{"formula": "FePt2Ni", "sg": "P4/mmm", "case": "+0.5% biaxial strain in the (001) plane", "xc": "hybrid DFT (HSE06)", "calculated bandgap [eV]": 0.00}
{"formula": "SnBi4S7", "sg": "No. 164", "case": "[11-20] axis strained uniaxially by +2.4%", "xc": "PBE0", "calculated bandgap [eV]": 1.54}
{"formula": "Al4As3Bi", "sg": "No. 38", "xc": "DFT (r2SCAN)", "calculated bandgap [eV]": 0.65}
{"formula": "LiSH", "sg": "Ama2", "xc": "DFT-LDA", "calculated bandgap [eV]": 3.22}
{"formula": "CaIn2TiO6", "sg": "No. 146", "case": "at 6 GPa", "xc": "DFT (PBEsol)", "calculated bandgap [eV]": 2.91}
{"formula": "SnBiO2I", "sg": "I4mm", "xc": "LDA (VWN)", "calculated bandgap [eV]": 1.40}
{"formula": "Na8SeO3", "sg": "No. 221", "xc": "HSE06@PBE", "calculated bandgap [eV]": 2.88}
{"formula": "WMoRu2", "sg": "No. 47", "xc": "DFT (r2SCAN)", "calculated bandgap [eV]": 0.00}
{"formula": "HfS", "sg": "I41md", "case": "-1% biaxial strain in the (001) plane", "xc": "HISS", "calculated bandgap [eV]": 0.33}
{"formula": "SrCa4Bi2O2", "sg": "No. 25", "xc": "r2SCAN0", "calculated bandgap [eV]": 2.08}
{"formula": "Mg2Pb2SSe3", "sg": "No. 156", "xc": "PBE0", "calculated bandgap [eV]": 2.33}
{"formula": "Ca4GeS5", "sg": "I4", "xc": "vdW-DF-cx", "calculated bandgap [eV]": 1.93}
{"formula": "Ca2Zn3SSe4", "sg": "No. 160", "xc": "M06-SX", "calculated bandgap [eV]": 2.53}
{"formula": "In4PBi3", "sg": "No. 215", "case": "in the In4AsBi3 lattice", "xc": "hybrid DFT (HSE06)", "calculated bandgap [eV]": 0.00}
{"formula": "HfSnSSe3", "sg": "No. 8", "xc": "HSE06+D3(BJ)", "calculated bandgap [eV]": 1.15}
{"formula": "Ca2GeAl", "sg": "No. 63", "xc": "hybrid DFT (HSE06)", "calculated bandgap [eV]": 0.00}
{"formula": "MgS2", "sg": "No. 205", "xc": "hybrid DFT (HSE06)", "calculated bandgap [eV]": 3.58}
{"formula": "MoCr7", "sg": "No. 139", "case": "under biaxial strain of +2% in the (001) plane", "xc": "hybrid DFT (HSE06)", "calculated bandgap [eV]": 0.00}
{"formula": "AgInSe2", "sg": "No. 156", "measured": "AgInSe2 (I-42d): band gap 1.2 eV (powder, optical band gap)", "xc": "OFR2", "calculated bandgap [eV]": 0.00}
{"formula": "RhPt2Sn", "sg": "No. 123", "case": "ε = +2.4% along [110], all other strain components zero", "xc": "r2SCAN+SOC", "calculated bandgap [eV]": 0.00}
{"formula": "Sn3Pb5O12", "sg": "P1", "case": "+1% biaxial strain in the (001) plane", "xc": "hybrid DFT (HSE06)", "calculated bandgap [eV]": 1.63}
{"formula": "Au2CdI4", "sg": "P-42m", "xc": "hybrid DFT (HSE06)", "calculated bandgap [eV]": 1.89}
{"formula": "MgAu2SiTe4", "sg": "No. 121", "xc": "PBE0", "calculated bandgap [eV]": 1.31}
{"formula": "SnPt2SSe5", "sg": "P3m1", "xc": "rVV10", "calculated bandgap [eV]": 0.00}
{"formula": "YCo2Sn", "sg": "No. 139", "case": "in the YRh2Sn lattice", "xc": "hybrid DFT (HSE06)", "calculated bandgap [eV]": 0.00}
{"formula": "SnBr2", "sg": "No. 12", "case": "in the SnCl2 lattice", "measured": "unstrained SnBr2 (Pnma): band gap 3.5 eV (single crystal, 300 K, optical absorption)", "xc": "DFT (r2SCAN)", "calculated bandgap [eV]": 1.53}
{"formula": "Sr2SbSnAs", "sg": "No. 11", "xc": "GW (G0W0@r2SCAN)", "calculated bandgap [eV]": 0.87}
{"formula": "La2Y2O4TeSe", "sg": "No. 38", "case": "under biaxial strain of +2% in the (001) plane", "xc": "GAM", "calculated bandgap [eV]": 1.66}
{"formula": "Sn2PtSe5S", "sg": "No. 8", "xc": "DD-RSH-CAM", "calculated bandgap [eV]": 1.64}
{"formula": "Na3AgAu2F6", "sg": "No. 12", "xc": "DFT (r2SCAN)", "calculated bandgap [eV]": 2.15}
{"formula": "TaNb2P3", "sg": "Imm2", "xc": "hybrid DFT (HSE06)", "calculated bandgap [eV]": 0.00}
{"formula": "CuZnSb", "sg": "No. 63", "case": "in the CuZnBi lattice", "xc": "optPBE-vdW", "calculated bandgap [eV]": 0.00}